Computed values

AuMoZrHf (space group P4mm, no. 99)
functional: vdW-DF3-opt1
calculated energy gap: 0.00 eV

yellow HgI₂ (space group Cmc2₁, no. 36), pressurized to 0.5 GPa
functional: rVV10
calculated smallest direct gap: 1.478 eV
measured: HgI2 (P42/nmc) at ambient pressure: band gap 2.13 eV

Ca₆SeS₄ (space group C2/m, no. 12)
functional: r2SCAN meta-GGA
calculated energy gap: 0.49 eV

CsRbSbF5 (space group Amm2)
functional: DFT (PBEsol)
maximum zone-centre vibrational frequency of the computational cell: 521.2 cm-1
excess enthalpy over a mechanical mixture of Cmcm Rb₂SbF₅ and Cmcm Cs₂SbF₅: 3.684 meV atom⁻¹